rock-salt BaSe (space group Fm-3m), (001) surface, 13.1 Å film by HSE06+D3(BJ) => calculated smallest direct gap 2.699 eV; vs measured: bulk BaSe (NaCl type, Fm-3m): smallest direct gap = 3.66 eV (single crystal, 2 K, direct gap at X point)
(001)-oriented diamond-cubic Ge surface, d_slab = 4.3 Å, hydrogen termination by PBE0@PBE => calculated smallest direct gap 3.883 eV
(100)-oriented orthorhombic HfTiO4 surface (space group Pmma, orthorhombic), 5.8 Å thick film by HSE06 hybrid DFT => calculated smallest direct gap 4.122 eV
rhombohedral GeBiSbTe4 (space group R3m, rhombohedral), ultrathin sheet, 1 ML by DFT (PBE) => calculated smallest direct gap 0.630 eV; vs measured: bulk GeBiSbTe4 (trigonal, R-3m): band gap = 0.2 eV
monoclinic HfZrS4 (space group C2/m, monoclinic), ultrathin sheet, 2 ML by HSE06@PBE => calculated smallest direct gap 2.156 eV
BiSbSe2Te (space group R3m), sheet, 3 layers by PBE+D3 => calculated smallest direct gap 0.485 eV; vs measured: bulk BiSbSe2Te (tetradymite solid solution, R-3m): band gap = 0.3 eV (77 K, scanning tunneling spectroscopy)
(100)-oriented monoclinic YSc2In2N5 surface (space group C2/m, monoclinic), 18.7 Å thick film by HSEsol => calculated smallest direct gap 0.599 eV
(100)-oriented Ruddlesden–Popper Cs2CdCl4 surface (space group I4/mmm, tetragonal), 13.4 Å thick film by HSE06 hybrid DFT => calculated smallest direct gap 4.609 eV
YScInN3, (010)-oriented slab, ca. 7 Å thick, in the ordered crystal's own setting, outermost Y sites occupied by La by HSE06 hybrid DFT => calculated smallest direct gap 2.396 eV
trigonal InGaN2 (space group P3m1, trigonal) by HSE06@PBE => calculated smallest direct gap 1.380 eV; vs measured: In0.5Ga0.5N (alloy, wurtzite, P63mc): band gap = 1.75 eV (film, 295 K, optical absorption)
wurtzite GaN (space group P63mc), (10-10) surface, 11.2 Å film by GLLB-SC => calculated smallest direct gap 2.853 eV; vs measured: bulk GaN (2H, P63mc): band gap = 3.4 eV
(010)-oriented monoclinic MgWO4 surface, 11.5 Å thick film by DFT (PBE) => calculated smallest direct gap 3.523 eV; vs measured: bulk MgWO4 (P2/c): band gap = 4.95 eV (77 K, excitation threshold of thermally stimulated luminescence)